With hybrid DFT (HSE06), we obtain for the (100) surface of CsRbH2Cl4 [I422] (10.7 Å film) a calculated band-gap energy of 6.4 eV.
With hybrid DFT (HSE06), we obtain for CoPtCu [I4mm] a calculated band-gap energy of 0.0 eV.
As measured, P (black phosphorus, 3 layers, Cmce) has an optical gap of 0.84 eV (few layers, 3 layers, 300 K, photoluminescence). Calculations on an isolated sheet of P [P-3m1] (thickness of 3 layers) with HSEsol yield a calculated band-gap energy of 1.3 eV.
Experimentally, UO3 (phase not stated) has a band gap of 2.3 eV. Calculations on high-pressure UO₃ with HISS yield a calculated band-gap energy of 5.0 eV.
With r²SCAN+D4, we obtain for LaBrI₂ [P2₁/m] a calculated band-gap energy of 2.7 eV.
With N12-SX, we obtain for Li₅CuO₄ [C2/m] a calculated band-gap energy of 2.9 eV.
With HSEsol, we obtain for the (11-20) surface of KHBr2 [P63/mmc] (7.7 Å film) a calculated band-gap energy of 5.5 eV.
Calculations on K₂PdF₃Br(010) [Amm2] (19.8 Å thick layer) with hybrid DFT (HSE06) yield a calculated band-gap energy of 2.6 eV.
Calculations on the (010) surface of Pb3SSe2 [P21/m] (8.5 Å film) with hybrid DFT (HSE06) yield a calculated band-gap energy of 1.8 eV.
With hybrid DFT (HSE06), we obtain for CsI₂Br(010) [Pnma] (13.1 Å thick layer) a calculated band-gap energy of 3.0 eV.
Calculations on Na₅HCl₄ [I4/mmm] with DFT-PBEsol yield a calculated band-gap energy of 3.5 eV.
With WC, we obtain for Sr₂TeBr₂(11-20) [P-3m1] (7.1 Å thick layer) a calculated band-gap energy of 2.3 eV.